orthorhombic NiMnCoFe (space group Pmmm, No. 47), +1% axial strain in the [100] direction by MEAM (force field) -> atomic volume 12 A^3/atom
orthorhombic ordered Nb0.5Ta0.5 (space group Cmmm, No. 65) by PBE -> lowest zone-center optical phonon frequency (negative if imaginary) 112.3 cm⁻¹
orthorhombic ordered Sn0.25Ge0.25Si0.5O2 (space group Pmmm, No. 47) by r²SCAN -> calculated E_g 3.1 eV
rhombohedral ZrTaSi2 (space group R-3m, No. 166), (0001) biaxial strain, ε = -2% by MACE-MPA-0 (machine-learned potential) -> lowest zone-center optical phonon frequency (negative if imaginary) 134.7 cm⁻¹
orthorhombic SnSi5 (space group Imm2, No. 44) by HSE06@PBE -> calculated E_g 0.8 eV
tetragonal hafnium germanate (space group P-4m2, No. 115) by HSE03 -> calculated E_g 2.3 eV
cubic CuRu (space group Pm-3m, No. 221), at a pressure of 12 GPa by r²SCAN -> electronic density of states near the Fermi level (within about 0.2 eV) 1.151 states/eV per atom, ⟨v_F⟩ 4.082 10⁵ m/s
cubic trihafnium tetranitride (space group I-43d, No. 220) by PW91 -> calculated direct gap E_g,dir 1.974 eV [measured: Hf3N4 (cubic Th3P4 type, I-43d): band gap = 1.8 eV (nearly direct; spectroscopy combined with theory, soft X-ray spectroscopy)]
delafossite CuInO2 (space group R-3m) by PBEsol -> lowest zone-center optical phonon frequency (negative if imaginary) 124.9 cm⁻¹
orthorhombic Pt2LaGeSi (space group Pmm2, No. 25) by MS2 -> electronic density of states near the Fermi level (within about 0.2 eV) 0.516 states/eV per atom
orthorhombic PdRu5Ge2Si (space group Amm2, No. 38), at a pressure of 3 GPa by TPSS -> electronic density of states near the Fermi level (within about 0.2 eV) 0.783 states/eV per atom
wurtzite aluminium nitride, +1% uniaxial deformation along [1-100], cell otherwise fixed by PBEsol (remark: without LO-TO splitting) -> highest optical phonon frequency at Γ 708 cm⁻¹ [measured: AlN (F-43m): highest zone-centre phonon = 646 cm⁻¹ (film, infrared spectroscopic ellipsometry)]
monoclinic TaHfN (space group Pm, No. 6) by SCAN -> electronic density of states near the Fermi level (within about 0.4 eV) 0.332 states/eV per atom
rhombohedral CuCNO (space group R3m, No. 160) by PBE+D3 -> calculated E_g 1.3 eV
orthorhombic ordered W0.5Mo0.5N (space group Pnnm, No. 58) by PET-MAD-S 1.6 (machine-learned potential) (remark: doubtful: the cells may differ in a second way, such as a distortion that only some of them made, so their differences needn't come from the stated change) -> total energy with respect to the Cm-ordered phase 43.94 meV/atom
tetragonal ordered In0.5Ga0.5 (space group I-4m2, No. 119) by r²SCAN -> calculated E_g 0.0 eV
rock salt cadmium monoxide, +1.6% axial strain in the [110] direction by WC -> calculated E_g 0.0 eV [measured: unstrained CdO (Fm-3m): optical gap = 2.5 eV (direct)]
monoclinic Pd3Pt4CoSi8 (space group Pm, No. 6), +2.4% axial strain in the [100] direction by LDA -> electronic density of states near the Fermi level (within about 0.4 eV) 0.262 states/eV per atom
fluorite-type PtAl2 (space group Fm-3m), -2% biaxial strain in the (001) plane by MEAM (force field) -> atomic volume 19 A^3/atom [measured: unstrained PtAl2 (Fm-3m): volume = 17.20 Å³/atom (diffraction)]
trigonal GaIn3N3As (space group P3m1, No. 156), shear strain of +1.5% between the [0001] and [11-20] directions by GFN1-xTB (tight binding) (remark: without LO-TO splitting) -> highest optical phonon frequency at Γ 450 cm⁻¹
orthorhombic NiRb2Te2 (space group Immm, No. 71), +2% axial strain in the [010] direction by r2SCAN+rVV10 -> calculated direct gap E_g,dir 0.998 eV
orthorhombic Pb2SbTaO6 (space group Pmm2, No. 25) by vdW-DF-cx -> directionally averaged hole effective mass (harmonic mean) 1.225 m_0
Sn3S4Se2, nanosheet by PBEsol -> directionally averaged hole effective mass (harmonic mean) 0.397 m_0
tungsten(IV) sulfide, nanosheet by HSE06 -> CBM depth below vacuum 3.8 eV